Calculated properties

| Crystal | Symmetry | Case | Functional | V/N [Å³/atom] | experiment |
|---|---|---|---|---|---|
| O5Ta2 | Cmmm | pressurized to 3 GPa | hybrid DFT (HSE06) | 13.6 | O5Ta2 (Pmmm) at ambient pressure: volume 12.73 Å³/atom (diffraction) |
| Nb8Au | I4/mmm | - | GFN1-xTB (tight binding) | 18.1 | - |
| LiOSeY | R3m | - | r²SCAN+D3(BJ) | 16.9 | - |
| Mg3Y | Pm-3m | - | SCAN | 25.3 | - |